Simulation summary

Task: estimate the DFT-r2SCAN result for β-Er(BH4)3.
Answer: atomic volume 10.0 A^3/atom

Task: estimate the r2SCAN+rVV10 result for niobium(IV) sulfide (R-3m).
Answer: atomic volume 19.7 A^3/atom

Q: What does DFT-r2SCAN give for V5Ge3 (P63/mcm)?
A: The atomic volume is 14.3 A^3/atom.
In the lab, it shows a volume of 14.23 Å³/atom (diffraction).

Q: What does DFT-r2SCAN give for Mg14CuZn (P-6m2)?
A: The atomic volume is 20.8 A^3/atom.

Q: What does DFT-r2SCAN give for SrYAgS3 (P21/m)?
A: The atomic volume is 23.8 A^3/atom.

Task: estimate the DFT-r2SCAN result for MgCoNiSn (F-43m).
Answer: atomic volume 14.4 A^3/atom

Q: What does DFT-r2SCAN give for CaZnGe2O6 (C2/c)?
A: The atomic volume is 13.3 A^3/atom.
When CaZnGe2O6 (C2/c) is measured, the volume is 12.01 Å³/atom (298 K, diffraction).

Q: What does DFT-r2SCAN give for Ca2PtSn3 (Fmmm)?
A: The atomic volume is 27.0 A^3/atom.

Task: estimate the DFT-r2SCAN result for K2PaSi3O9 (P63/m).
Answer: atomic volume 15.4 A^3/atom

Q: What does DFT-r2SCAN give for SrLaTa2O3N3 (P1)?
A: The atomic volume is 13.2 A^3/atom.

Task: estimate the DFT-r2SCAN result for RhRuO4 (I41md).
Answer: atomic volume 10.4 A^3/atom

Q: What does DFT-r2SCAN give for strontium digermanide (R-3m)?
A: The atomic volume is 26.0 A^3/atom.
Experimentally, SrGe2 (P-3m1) has a volume of 25.11 Å³/atom (diffraction).

Task: estimate the r2SCAN+U result for NaCaPuCl6 (P-31c).
Answer: atomic volume 28.9 A^3/atom

Q: What does DFT-r2SCAN give for Nb4MoRu3 (Pmmm)?
A: The atomic volume is 16.0 A^3/atom.

Task: estimate the DFT-r2SCAN result for Y4RuAl (C2/c).
Answer: atomic volume 27.0 A^3/atom

Q: What does DFT-r2SCAN give for Na3Li2NpO6 (C2/m)?
A: The atomic volume is 11.3 A^3/atom.

Task: estimate the r2SCAN+rVV10 result for C5H3ClCuN2O2 (Pc).
Answer: atomic volume 11.7 A^3/atom

Task: estimate the r2SCAN+rVV10 result for La7OsBr12 (R-3).
Answer: atomic volume 35.3 A^3/atom

Q: What does DFT-r2SCAN give for Y2HfCu4Ge4 (Immm)?
A: The atomic volume is 16.7 A^3/atom.

Task: estimate the DFT-r2SCAN result for Ce2NpO6 (P-3m1).
Answer: atomic volume 13.3 A^3/atom

Task: estimate the DFT-r2SCAN result for Gd(SeO3)F (P-1).
Answer: atomic volume 17.0 A^3/atom

Q: What does r2SCAN+U give for Bi2CoO6 (P42/mnm)?
A: The atomic volume is 12.7 A^3/atom.

Task: estimate the DFT-r2SCAN result for EuCu (Pm-3m).
Answer: atomic volume 23.4 A^3/atom

Task: estimate the DFT-r2SCAN result for MnCr2Se2S2 (F-43m).
Answer: atomic volume 20.0 A^3/atom